Computed values

When Cl6NiRb2 (Fm-3m) is calculated with DFT-r2SCAN, the net magnetic moment is 0.00 μB/atom.
When MnNa3Sb2 (I-42d) is calculated with DFT-r2SCAN, the formation energy is -0.39 eV/atom.
When O4PoPt (Cmmm) is calculated with r2SCAN+rVV10, the net magnetic moment is 0.00 μB/atom.
When ScSi2V2 (I4/mmm) is calculated with DFT-PBE, the formation energy is -0.59 eV/atom.
When Al2CdHfS6 (P-3m1) is calculated with r2SCAN+rVV10, the formation energy is -1.28 eV/atom.
We ran r2SCAN+rVV10 on K6LaSb3 (C2/m) and found that its volume is 41.2 Å³/atom.
We ran DFT-PBE on CoGeMnRh (F-43m) and found that its largest atomic moment is 3.32 μB, its magnetisation is 1.12 T, its size of the spin polarisation at Fermi level is 96 % and its lead of parallel spins over the best other order is 95 meV per magnetic atom. When it is measured, the saturation moment per atom is 1.225 μB (LiMgPdSn-type (Y-type) cubic Heusler, 5 K, vibrating sample magnetometry up to 50 kOe).
We ran DFT-r2SCAN on Ba8RuSi (P4/nmm) and found that its density is 3.67 g/cm³, its energy above competing phases is -7 meV/atom, its cohesive energy is 2.92 eV/atom and its states at Fermi level is 0.54 per eV per atom.
We ran DFT-r2SCAN on Cu2NaO2 (Pnma) and found that its density is 5.12 g/cm³, its energy above competing phases is -35 meV/atom and its cohesive energy is 3.91 eV/atom.
When LuPaRh2 (Fm-3m) is calculated with DFT-r2SCAN, the density is 12.89 g/cm³, the cohesive energy is 6.13 eV/atom and the states at Fermi level is 1.301 per eV per atom.
When Ni2OsTa3W2 (Pmma) is calculated with DFT-PBE, the formation energy is -0.22 eV/atom.
We ran DFT-PBE on BaLaO4Sc (P4/nmm) and found that its density is 5.66 g/cm³, its energy above competing phases is 8 meV/atom and its cohesive energy is 6.50 eV/atom.
When Li4MgNiSn2 (P-4m2) is calculated with DFT-r2SCAN, the bulk modulus is 49 GPa.
When Ba2BiLaO6 (P2_1/c) is calculated with DFT-r2SCAN, the net magnetic moment is 0.00 μB/atom.
When CsCuP2S6 (C2) is calculated with DFT-HSE06, the calculated least direct gap is 2.58 eV.
We ran DFT-PBE on Ta5Os4Ir4Pt3 (P-42m) and found that its net magnetic moment is 0.00 μB/atom.
When Cl3Y (P6_3/m) is calculated with vdW-DF-cx, the net magnetic moment is 0.00 μB/atom.
When AsMn2O2PY2 (P4mm) is calculated with DFT-r2SCAN, the volume is 16.7 Å³/atom.
We ran r2SCAN+rVV10 on CdCr2Te4 (R-3m) (remark: the magnetic order is undecided) and found that its net magnetic moment is 0.00 μB/atom.
We ran DFT-r2SCAN on AsCu4Pt5 (P-1) and found that its net magnetic moment is 0.00 μB/atom.
When K3Lu7Na2O13 (Pmn2_1) is calculated with r2SCANh, the formation energy is -3.18 eV/atom.
We ran r2SCAN+U on MnO6SiSr2 (P2_1/m) and found that its volume is 13.1 Å³/atom.
When a (001)-oriented surface of ordered W0.5Mo0.5B (Amm2) is calculated with DFT-r2SCAN, the surface energy is 2.72 J/m2.
We ran DFT-r2SCAN on ThCo3 (R-3m) and found that its formation energy is -0.04 eV/atom.